Task: estimate the PET-OMAD-S (machine-learned potential) result for a (10-10)-oriented ordered Hg0.5Zn0.5Se surface in P63mc, hexagonal (d_slab = 11.0 Å).
Answer: γ_surf 0.3 J m-2

Task: estimate the PBE+D3(BJ) result for a sheet of TiSnS2Se2 in P2/m (1 layer).
Answer: cleavage energy 0.4 J m-2

Task: estimate the DFT (PBEsol) result for a nanosheet of AgCuI2 in P21/m, monoclinic (number of layers: 2).
Answer: calculated E_g (direct) 1.380 eV

Task: estimate the DFT (r2SCAN) result for a (10-10)-oriented wurtzite BP surface (d_slab = 8.3 Å).
Answer: electron affinity (EA) 4.4 eV

Task: estimate the DFT (r2SCAN) result for the (010) surface of Ga2AlPAs2 in Imm2 (11.9 Å film) (remark: doubtful: it includes the strain energy of another functional's geometry).
Answer: γ_surf 0.7 J m-2

Task: estimate the rev-vdW-DF2 result for a Ti substitutional on Mo in Cr2WMoN4 in P3m1, trigonal (1-in-4 replacement).
Answer: electronic DOS in a window of about ±0.4 eV centered on the Fermi energy 0.571 states/eV per atom

Q: What does DFT (PBE) give for an As substitutional on O in LaOH in P4/nmm, tetragonal (1-in-8 replacement)?
A: The energy of substitution is 6.8 eV.

Task: estimate the DFT (PBE) result for the (001) surface of RuO2 in P42/mnm (4.7 Å film).
Answer: electronic DOS in a window of about ±0.2 eV centered on the Fermi energy 0.726 states/eV per atom

Q: What does HSE03 give for a (11-20)-oriented ScGaZnO4 surface in R3m, rhombohedral (d_slab = 4.9 Å)?
A: The electron affinity (EA) is 2.8 eV.

Q: What does SCAN give for a neutral Pb vacancy defect in KPb2 in Fd-3m, cubic (24-atom supercell)?
A: The electronic DOS in a window of about ±0.4 eV centered on the Fermi energy is 0.395 states/eV per atom.

Q: What does PET-OMAD-S (machine-learned potential) give for SnPbSi4Ge6 in Pm?
A: The formation energy from the elements is 0.1 eV atom⁻¹.

Q: What does PET-OMAD-S (machine-learned potential) give for InGa3AlP2As3 in Cm?
A: The bulk modulus B is 67 GPa.

Task: estimate the PBE+D3(BJ) result for a (110)-oriented zincblende CdS surface (d_slab = 6.3 Å) (remark: doubtful: it includes the strain energy of another functional's geometry).
Answer: γ_surf 0.6 J m-2

Task: estimate the SevenNet-l3i5 (machine-learned potential) result for a Mg substitutional on Ti in TiAl in C2/m, monoclinic (1-in-18 replacement).
Answer: energy of substitution 0.7 eV

When TiSi (Pnma) is measured, a = 6.55, b = 3.64, c = 4.99 Å (published cell of synthetic TiSi, on the paper's own axes) and the density is 4.21 g/cm³ (X-ray).
Q: What does DFT (PBE) give for FeB-type TiSi?
A: The lattice parameter a is 6.533 Å, the b lattice parameter is 3.647 Å, the c lattice constant is 5.007 Å, the density is 4.229 g/cm3, the nearest-neighbor distance averaged over all atoms is 2.487 Å and the shortest interatomic distance is 2.407 Å.

Q: What does DFT (LDA) give for a (11-20)-oriented Si3Ge2Sn surface in P3m1, trigonal (4.0-Å-thick slab passivated with hydrogen) (remark: doubtful: it includes the strain energy of another functional's geometry)?
A: The surface energy referenced to the bulk and molecular H2 is 0.062 J m-2.

Measurements on SiO2 (amorphous) find a mean surface energy of 0.259 J/m² (296 K, surface in air, HF solution calorimetry).
Q: What does DFT (LDA) give for a (110)-oriented rutile-type SiO2 surface (d_slab = 6.0 Å) (remark: doubtful: it includes the strain energy of another functional's geometry)?
A: The γ_surf is 1.3 J m-2.

Q: What does DFT (PBEsol) give for a (010)-oriented ordered Sn0.5Ge0.5O2 surface in Cmmm, orthorhombic (d_slab = 6.6 Å)?
A: The IP is 7.7 eV.

Q: What does DFT (PBE) give for Ba2ZrTiO6 in P4mm, tetragonal?
A: The relative permittivity ε_r (electronic contribution, averaged over directions) is 5.247, the static refractive index n(0) averaged over directions is 2.291 and the optical birefringence (extraordinary minus ordinary) is -0.099.

Task: estimate the DFT (LDA) result for a (11-20)-oriented NaCrSe2 surface in R-3m, rhombohedral (d_slab = 3.8 Å) (remark: doubtful: it includes the strain energy of another functional's geometry).
Answer: γ_surf 0.6 J m-2

Task: estimate the DFT (r2SCAN) result for ZrNb3C4 in R-3m.
Answer: electronic DOS in a window of about ±0.4 eV centered on the Fermi energy 0.321 states/eV per atom

Q: What does MACE-MPA-0 (machine-learned potential) give for HfSiN2O in Cc, monoclinic?
A: The bulk modulus B is 122 GPa.

Q: What does DFT (LDA) give for a neutral As vacancy (site 2 of 2) in Cu6Hg3As4S12 in R3 (25-atom cell)?
A: The calculated widest gap in the density of states around E_F is 0.600 eV and the calculated energy gap between occupied and unoccupied states is 0.000 eV.

Task: estimate the SevenNet-l3i5 (machine-learned potential) result for a Cl substitutional on Se in antifluorite Li2Se in Fm-3m, cubic (1-in-16 replacement).
Answer: energy of substitution -0.2 eV

Task: estimate the DFT (LDA) result for a nanosheet of GeBi2Te4 in R-3m, rhombohedral (layer count 1).
Answer: IP 5.4 eV

Task: estimate the PET-OMat-S (machine-learned potential) result for Cs2Na2PBr in P4mm.
Answer: elastic stiffness c44 4.77 GPa and Poisson's ratio (Voigt–Reuss–Hill average) 0.271

Task: estimate the r2SCAN+rVV10+SOC result for VMo3Te4S4 in Pm, monoclinic.
Answer: electronic DOS in a window of about ±0.4 eV centered on the Fermi energy 0.355 states/eV per atom

Measurements on bulk Ga0.25Al0.75As (alloy, F-43m) find a smallest direct gap of 2.42 eV (300 K, Schottky barrier photoresponse).
Q: What does HSE06@PBE give for the (010) surface of GaAl3As4 in Cm (4.0 Å film)?
A: The calculated E_g (direct) is 2.744 eV.

Task: estimate the DFT (PBE) result for NbPt2 in Immm, orthorhombic.
Answer: electronic DOS in a window of about ±0.2 eV centered on the Fermi energy 0.561 states/eV per atom and avg. Fermi velocity v_F 6.035 10⁵ m/s

Task: estimate the WC result for the (11-20) surface of AlB2-type NbB2 in P6/mmm (7.7 Å film) (remark: doubtful: it includes the strain energy of another functional's geometry).
Answer: γ_surf 3.0 J m-2

Task: estimate the DFT (LDA) result for a neutral Sn-on-Pb antisite in Pb2TiSnO6 in Amm2, orthorhombic (30-atom supercell).
Answer: calculated widest gap in the density of states around E_F 1.829 eV and calculated energy gap between occupied and unoccupied states 1.829 eV

Q: What does PET-OMAD-S (machine-learned potential) give for a neutral Ga vacancy defect in In3GaPSb3 in Amm2, orthorhombic (32-atom cell, μ_i = μ_i(pure element))?
A: The E_form is 1.8 eV.